Computed values

When GeSiCSn in Cm, no. 8 (uniaxial strain ∥ [001]: +1%) is calculated with PBE, the volume is 18.9 Å³/atom.
When TiSi2O6 in C2, no. 5 is calculated with SevenNet-0 (machine-learned potential), the volume is 15.9 Å³/atom.
When ordered PtGe0.125Si0.875 in Cm, no. 8 (+0.5% biaxial strain parallel to (010)) is calculated with PBE, the volume is 15.7 Å³/atom.
We ran r2SCAN on ZrNbCN in P4/mmm and found that its volume is 11.8 Å³/atom.
When Cu3Sn in Pmmn (at 9 GPa) is calculated with MACE-MPA-0 (machine-learned potential), the volume is 13.5 Å³/atom. In experiments on Cu3Sn (Pmmn) at ambient pressure, the volume is 14.05 Å³/atom (diffraction).
We ran PET-OMAD-S (machine-learned potential) on K4TiSe4 in P-43m, no. 215 and found that its volume is 31.9 Å³/atom.
When WHfSe4 in P3m1, no. 156 is calculated with rev-vdW-DF2, the volume is 22.7 Å³/atom.
We ran LDA on CoPd2NiGe4 in Pm, no. 6 (uniaxial strain ∥ [001]: +0.75%) and found that its volume is 14.0 Å³/atom.